DFT results

* Hf2ZrGa3 (Cmmm, orthorhombic): optB88-vdW mean atomic volume 18.4 Å³/atom
* Cd3Zn2Se2Te3 (R3m), -1.5% biaxial strain in the (0001) plane: HSE06 mean atomic volume 29.6 Å³/atom
* TiTa2Nb3N6 (P3m1, trigonal): LDA mean atomic volume 10.3 Å³/atom
* YO2 (Amm2, orthorhombic): MS0 mean atomic volume 12.8 Å³/atom; vs lab value: YO2 (P21/c): volume = 17.16 Å³/atom (diffraction)
* TiS (P63/mmc), -2.4% biaxial strain in the (10-10) plane: r2SCAN mean atomic volume 14.5 Å³/atom; vs lab value: unstrained TiS (P63/mmc): volume = 15.18 Å³/atom (diffraction)
* W2AuPd3 (Pmm2, orthorhombic), uniaxial [001] strain of +0.8%: PBEsol mean atomic volume 15.0 Å³/atom
* Hf3MoW2N6 (R32, rhombohedral): HSE06 mean atomic volume 12.5 Å³/atom
* rhombohedral BiFeO3 (R3c), -1% uniaxial strain along [0001]: HSE06 mean atomic volume 12.5 Å³/atom; vs lab value: unstrained BiFeO3 (R3c): volume = 12.46 Å³/atom (298 K, diffraction)
* Ir4Bi4Se3S (R3, rhombohedral): SCAN+rVV10 mean atomic volume 20.2 Å³/atom
* ordered Sc0.5Al0.5N (P3m1, trigonal), uniaxial [11-20] strain of -0.75%: PBEsol mean atomic volume 12.2 Å³/atom
* Hf3C2N (P-3m1, trigonal): HSEsol+SOC mean atomic volume 12.0 Å³/atom
* MgNbRuIr (F-43m, cubic): PBEsol mean atomic volume 15.0 Å³/atom